When tetragonal BaMn2P2 in I4/mmm, tetragonal is calculated with PBE+U, the spin moment of manganese is 4.20 Bohr magnetons. When BaMn2P2 (I4/mmm) is measured, the ordered moment is 4.2 μB (ThCr2Si2-type tetragonal, powder, for Mn, neutron diffraction).
When C15 CaAl2 in Fd-3m is calculated with SCAN, the formation energy is -0.3 eV atom⁻¹. Measurements on it find a formation enthalpy of -100 kJ/mol.
We ran optB88-vdW on tugarinovite (molybdenum dioxide) and found that its spin moment of molybdenum is 0.00 Bohr magnetons.
When MoSi2-type Hf2Cu is calculated with PET-MAD (a learned potential that was trained on r²SCAN), at its own relaxed structure and not DFT's, the volume per atom is 18 Å³ per atom. Experiment gives Hf2Cu (I4/mmm) a volume of 18.64 Å³/atom (diffraction).
When rhombohedral sodium indate (NaInO2) in R-3m, rhombohedral is calculated with AM05, the volume per atom is 13 Å³ per atom.
When monoclinic europium oxysulfate (Eu2O2(SO4)) in C2/c, monoclinic is calculated with rVV10, the volume per atom is 13 Å³ per atom. In the lab, it shows a volume of 12.36 Å³/atom (diffraction).
When B2 ZrRu is calculated with rVV10, the formation energy is -0.7 eV atom⁻¹. Experimentally, ZrRu (Pm-3m) has a formation enthalpy of -137 kJ/mol, or -0.712 eV/atom (calorimetry).
When Na2O in Fm-3m is calculated with HSE06, the a is 5.508 angstrom. Experimentally, Na2O (Fm-3m) has a = 5.56 Å (fcc, 298 K).
We ran LDA on tetragonal Li2EuGeS4 in I-42m, tetragonal and found that its formation energy is -1.3 eV atom⁻¹.
When α-dibismuth trimolybdenum dodecaoxide (geometry optimized with r2SCAN) is calculated with r²SCAN0, the computed min. direct gap is 4.66 eV. As measured, it has a band gap of 2.88 eV.
When L12 YPt3 in Pm-3m, cubic is calculated with RPBE, the a is 4.153 angstrom. Measurements on YPt3 (Pm-3m) find a = 4.076 Å.
When cubic potassium tantalate (KTaO3) in Pm-3m, cubic (structure relaxed with r2SCAN+D4) is calculated with r2SCAN (remark: of the electrons alone, at long wavelengths), the refractive index is 2.21 and the birefringence magnitude is 0.000. Experiment gives it a refractive index of 2.2256 (single crystal, at 633 nm, refractive index at 1539 nm).
When tetragonal tetraberyllium boride (Be4B) in P4/nmm, tetragonal is calculated with HSE06, the a is 3.339 angstrom and the lattice constant c is 7.005 angstrom. In the lab, it shows a = 3.365, c = 7.05 Å (tetragonal).
When cubic cesium silver bismuth bromide is calculated with r²SCAN0, the elastic stiffness constant C33 is 41.2 GPa, the elastic stiffness constant C44 is 7.9 GPa and the elastic stiffness constant C66 is 7.9 GPa. In the lab, Cs2AgBiBr6 (Fm-3m) shows a C44 of 10.1 GPa (single crystal, 293 K, Brillouin light scattering).
We ran HSEsol on CsCl-type YRh and found that its magnetic moment per atom is 0.0 μB/atom.
When tetragonal BiOBr in P4/nmm is calculated with r²SCAN+rVV10, harmonic (remark: without LO-TO splitting), the maximum zone-center phonon frequency (no LO-TO splitting) is 472 cm-1.